Simulation summary

trigonal ClNZn2 (P3m1, no. 156), +2% biaxial strain in the (0001) plane
functional: PET-MAD-S 1.6+D3(BJ) (machine-learned potential)
volume: 16.7 Å³/atom

hexagonal AlC2W3 (P63/mmc, no. 194)
functional: GGA-PBE
volume: 12.6 Å³/atom

orthorhombic CoFe3Ni4Pt4 (Pmm2, no. 25), -1% uniaxial strain along [100]
functional: EAM (force field)
volume: 12.0 Å³/atom

InGaPSb (R3m), -1% biaxial strain in the (0001) plane
functional: PET-OMAD-S (machine-learned potential)
volume: 26.5 Å³/atom

forsterite (Mg2O4Si), at 7.5 GPa
functional: r2SCAN meta-GGA
volume: 9.8 Å³/atom
lab value: Mg2O4Si (Pnma) at ambient pressure: volume = 10.34 Å³/atom (296 K, diffraction)

hexagonal AlLu2O6Sc (P-6m2, no. 187)
functional: MACE-MPA-0+D3(BJ) (machine-learned potential)
volume: 12.1 Å³/atom

B2 CdSc
functional: optB88-vdW
volume: 21.8 Å³/atom

orthorhombic AlGaSe3 (Pmn21, no. 31)
functional: GGA-PBEsol
volume: 25.9 Å³/atom